Computed values

We ran hybrid DFT (HSE06) on CsGeTaS5 (space group #2) ((001) plane strained biaxially by +2.4%) and found that its theoretical minimum direct band gap is 2.053 eV.

We ran DFT (r2SCAN) on Ge3Sn2SeTe4 (space group Imm2) (remark: doubtful: the gap is so narrow that the bands may be crossed or inverted) and found that its theoretical minimum direct band gap is 0.150 eV.

When C2H6Cl5SeTa (space group #36) (strained +1.12% in shear between [001] and [100]) is calculated with DFT-LDA (remark: doubtful: the cell may not be fully relaxed), the theoretical minimum direct band gap is 2.087 eV.

In experiments on unstrained BaZrO3 (cubic perovskite, Pm-3m), the smallest direct gap is 4.89 eV (UV-visible transmittance). When cubic perovskite barium zirconate ((110) plane strained biaxially by -3%) is calculated with hybrid DFT (HSE06), the theoretical minimum direct band gap is 4.773 eV and the mh* (harmonic average over directions) is 1.210 m_0.